FeIn2S4 (Fd-3m): theory against experiment

Lattice constant a
- calculated, DFT-PBEsol: 10.5 Å
- calculated, DFT-PBE: 10.66 Å
- lab: 10.613 Å (inverse spinel, Fe/In mixed on 16d, powder X-ray diffraction)
- lab: 10.618 Å (indite, disordered cation model)
- lab: 10.598 Å (spinel)
- lab: 10.62 Å (spinel, 298 K)

Density
- calculated, DFT-r2SCAN: 4.56 g/cm³
- calculated, DFT-PBE: 4.531 g/cm³
- calculated, DFT-PBEsol: 4.747 g/cm³
- lab: 4.49 g/cm³ (spinel, 298 K)